compound & symmetry & case & theory & remark & result & lab value \\
\hline
W2CoAl5 & P4/mmm & +0.5% uniaxial strain along [100] & PBEsol & - & total magnetic moment per atom 0.20 μB/atom & - \\
RuLiP & No. 189 & - & PBEsol & - & bulk modulus K 156 GPa & - \\
AlGaInAs3 & No. 8 & - & PBEsol & - & polycrystalline P-wave velocity 4.772 km/s; transverse sound velocity vt of the polycrystalline aggregate 2.680 km/s; θD^el 306.1 K & - \\
W4SSe7 & No. 8 & uniaxial strain ∥ [100]: -1.5% & PBE+D3(BJ) & - & unit-cell edge length a 25.68 Å; b-axis length 3.267 Å; lattice parameter c 5.655 Å; volumetric mass density 9.454 g/cc; mean nearest-neighbour distance 2.502 Å; smallest first-neighbour distance of selenium 2.528 Å & - \\
NiPdCo2Fe2 & No. 8 & - & PET-OMat-S (machine-learned potential) & without LO-TO splitting & ω_max(Γ) 264 cm-1 & - \\
VTi2HfO8 & No. 47 & uniaxial strain ∥ [001]: -2% & MACE-MPA-0 (machine-learned potential) & - & cell volume per atom 11.0 Å³ per atom & - \\
Sn2SbBr & P-6m2 & - & PBEsol & - & isotropic shear modulus μ (Hill approximation) 15.33 GPa; Hill-averaged Young's modulus 40.58 GPa; elastic constant C11 51.38 GPa; elastic constant C12 27.03 GPa; elastic constant C13 32.08 GPa; elastic constant C33 63.99 GPa & - \\
Zn4TeSe3 & No. 160 & - & Stillinger-Weber (force field) & - & elastic constant C44 24.77 GPa & - \\
SnInLi & No. 194 & - & PBEsol & - & cell volume per atom 23.1 Å³ per atom & SnInLi (F-43m): volume 24.80 Å³/atom (diffraction) \\
NiFeSi2O6 & No. 148 & biaxial ε∥ = -1%, (0001) plane & PBE & - & cell volume per atom 10.8 Å³ per atom & - \\
wolframite-type indium vanadate & - & - & PBEsol & - & minimum distance from In to any other atom 2.085 Å & - \\
scandium monoselenide & No. 216 & - & LDA & - & cell volume per atom 25.7 Å³ per atom & ScSe (Fm-3m): volume 20.09 Å³/atom (diffraction) \\
TiZrS3Se & No. 156 & [1-100]–[0001] shear strain: +5.4% & HSE06 & - & calculated bandgap 0.66 eV & - \\
wurtzite gallium(III) arsenide & - & - & HSE06 & - & calculated minimum direct band gap 1.034 eV & GaAs (sphalerite, F-43m): band gap 1.43 eV (at Γ) \\
Sr2TiSnO6 & C2/m & - & SevenNet-l3i5 (machine-learned potential) & - & cell volume per atom 13.0 Å³ per atom & - \\
SnPtCuPd & No. 216 & - & SevenNet-l3i5 (machine-learned potential) & - & elastic constant C11 113.5 GPa; elastic constant C12 157.3 GPa; elastic constant C44 48.57 GPa & - \\
Ni2FeCr & No. 99 & - & MEAM (force field) & without LO-TO splitting & ω_max(Γ) 271 cm-1 & - \\
Hf3SnS8 & P-3m1 & - & PBE+D3(BJ) & - & unit-cell edge length a 3.615 Å; lattice parameter c 23.11 Å; volumetric mass density 5.784 g/cc; mean nearest-neighbour distance 2.546 Å & - \\
CuCo7 & No. 12 & - & MACE-MPA-0 (machine-learned potential) & - & formation energy from the elements 0.06 eV per atom & - \\
TaNbRu2 & I4/mmm & at 7.5 GPa & LDA & - & calculated bandgap 0.00 eV & - \\
Gd4ZrIn6Al9 & R-3m & - & PBE+U & - & unit-cell edge length a 6.325 Å; lattice parameter c 37.44 Å & - \\
B2 RuTi & No. 221 & - & PW91 & - & N(E) within ~0.2 eV of EF 0.274 states/eV per atom & - \\
LuAP & No. 140 & using the ScAlO3 cell parameters & PBE & - & calculated minimum direct band gap 4.367 eV & - \\
MoTa4C5 & No. 166 & - & PBEsol & - & N(E) within ~0.2 eV of EF 0.360 states/eV per atom & - \\
W4Se5Te3 & No. 8 & - & r²SCAN0 & - & calculated minimum direct band gap 1.978 eV & - \\
FeSi & P213 & on the lattice of RuSi & RPBE & - & total magnetic moment per atom 0.53 μB/atom & unstrained FeSi (phase not stated): saturation moment per atom 0.1 μB (5 K, disordered alloy, per Fe atom, magnetisation measurements) \\
BeCdMg2S4 & No. 8 & - & PBEsol & - & volumetric mass density 2.987 g/cc; mean nearest-neighbour distance 2.282 Å; unit-cell edge length a 14.24 Å; b-axis length 3.866 Å; lattice parameter c 6.777 Å; angle between the a and c axes of the conventional cell 117.3 deg & - \\
WTaSi4 & No. 65 & uniaxial strain ∥ [001]: -2.25% & PBEsol & - & unit-cell edge length a 4.571 Å; b-axis length 8.010 Å; lattice parameter c 4.466 Å; volumetric mass density 9.692 g/cc; mean nearest-neighbour distance 2.598 Å; smallest first-neighbour distance of silicon 2.595 Å & - \\
In6GaPAs6 & Imm2 & +3.6% shear strain between [010] and [001] & SevenNet-0+D3(BJ) (machine-learned potential) & - & E_strained − E_unstrained 2.456 meV/atom; tangential stress 0.802 GPa & - \\
Ni & Fm-3m & - & PBE & - & N(E) within ~0.2 eV of EF 1.700 states/eV per atom; average electron speed at the Fermi level 2.770 10⁵ m/s; spin polarization around the Fermi energy -79.84 %; isotropic shear modulus μ (Hill approximation) 93.20 GPa; Hill-averaged Young's modulus 241.2 GPa; elastic constant C11 273.0 GPa & shear modulus 80 GPa, Young's modulus 214 GPa (293 K), C11 246.5 GPa (cubic, single crystal, 298 K) \\
NiPdPtFe & No. 47 & - & PBEsol & - & N(E) within ~0.2 eV of EF 0.886 states/eV per atom; average electron speed at the Fermi level 3.210 10⁵ m/s; spin polarization around the Fermi energy -53.87 %; maximum spin magnetic moment on a single atom 3.123 Bohr magnetons & - \\
MgAgAs-type NiLuSb & - & biaxial ε∥ = +2.4%, (111) plane & PBE0 & - & calculated bandgap 0.83 eV & - \\